Y3RuNi2 (P4/mmm), (101) surface, 12.7 Å film | DFT-PBEsol | WF 3.3 eV
MgCdS2 (P-4m2), (100) surface, 6.1 Å film | DFT-r2SCAN | E_vac − E_CBM 3.5 eV
La2AuP2O (C2/m), (110) surface, 8.0 Å film | DFT-PBEsol | valence band maximum below the vacuum level 3.1 eV
Sc5Ru4Pt (P4/mmm) | HSEsol | calculated band gap 0.0 eV
Ag2ZnSiTe4 (I-42m), Sb_Si center, 1 of 5 replaced | DFT (LDA) (remark: doubtful) | cell spin magnetic moment 0.000 μB | maximum site-projected spin moment 0.000 μB
Au3CuSn4 (P-3m1), neutral V_Au center (site 2 of 4), 48 atoms/cell | r2SCAN+SOC | density of states within about 0.4 eV of the Fermi energy 0.347 states/eV per atom
Fe3Nb3SO11 (P1), close pair | DFT-PBEsol (remark: not the ground state) | calculated HOMO-LUMO gap 0.000 eV
ferroelectric LiNbO3 (R3c), In substituting for Nb, 1 in 8 | AM05 | cell spin magnetic moment 1.999 μB | maximum site-projected spin moment 0.419 μB
Ca2Cu4Zn3Al (P-4m2), neutral V_Ca center, 30-site supercell, all Δμ = 0 relative to the elemental phases | DFT-PBEsol | E_f 3.1 eV
Ti2VMoC4 (R3m), (11-20) surface, 7.5 Å film | HSE12s | density of states within about 0.2 eV of the Fermi energy 0.256 states/eV per atom
Zr3O (R-3c) | rSCAN | density of states within about 0.4 eV of the Fermi energy 0.530 states/eV per atom
AgGaS2 (P3m1) | DFT-HSE06 | c44 17.93 GPa | Poisson's ratio (Voigt–Reuss–Hill average) 0.389 | vL (polycrystal) 4.418 km/s | aggregate shear-wave velocity VS 1.885 km/s | Debye temperature derived from elastic moduli 238.0 K; vs experiment: AgGaS2 (I-42d): Poisson's ratio 0.37, Debye temperature 255 K
Au3Ag2In (001) surface (P2/m), 6.4 Å thin film | optB88-vdW (remark: doubtful: the k-mesh, or the interpolation on it, may be too coarse) | WF 4.8 eV
Ag2CuAsO4 (P1) | DFT-r2SCAN | ΔHf -0.8 eV/atom
Sc5ZrP6 (C2/m), neutral V_P center (site 2 of 2), 36 atoms/cell | DFT-r2SCAN | density of states within about 0.4 eV of the Fermi energy 0.262 states/eV per atom
MnPdP (100) surface (P4/nmm), 3.6 Å thin film | DFT-PBEsol | degree of spin polarisation around EF -34.64 % | maximum site-projected spin moment 3.305 μB
Sc5Sb4Se (Immm) | HISS | density of states within about 0.4 eV of the Fermi energy 0.211 states/eV per atom
TaSi2 (I4/mmm) | DFT-HSE06 | calculated band gap 0.0 eV; vs experiment: TaSi2 (P6422): band gap 0 eV (a metal, no gap)
Sn3TeSe3 (P21/m), neutral Se-on-Te antisite, 28-atom cell | rev-vdW-DF2 | density of states within about 0.4 eV of the Fermi energy 0.372 states/eV per atom
Zr2O, (010) film, about 8 Å thick, with Hf for the outermost Zr | PBEsol+U | density of states within about 0.2 eV of the Fermi energy 1.015 states/eV per atom
VSnS4 (Imma), (110) surface, 9.8 Å film | TM | density of states within about 0.2 eV of the Fermi energy 0.285 states/eV per atom | maximum site-projected spin moment 1.320 μB
PtNi3 (11-20) surface (R-3m), 6.5 Å thin film | DFT-PBEsol | mean nearest-neighbour (NN) spacing 2.390 Å | geometric slab thickness excluding atomic radii 5.332 Å | shortest interatomic distance 2.322 Å
HfAg3 (P4/nmm), neutral H interstitial, 32-atom cell, Hf-rich | DFT-PBEsol | E_f -0.5 eV
CuSO4 (P21/m), sheet, 2 layers | rVV10 (remark: not the ground state) | E_vac − E_CBM 7.0 eV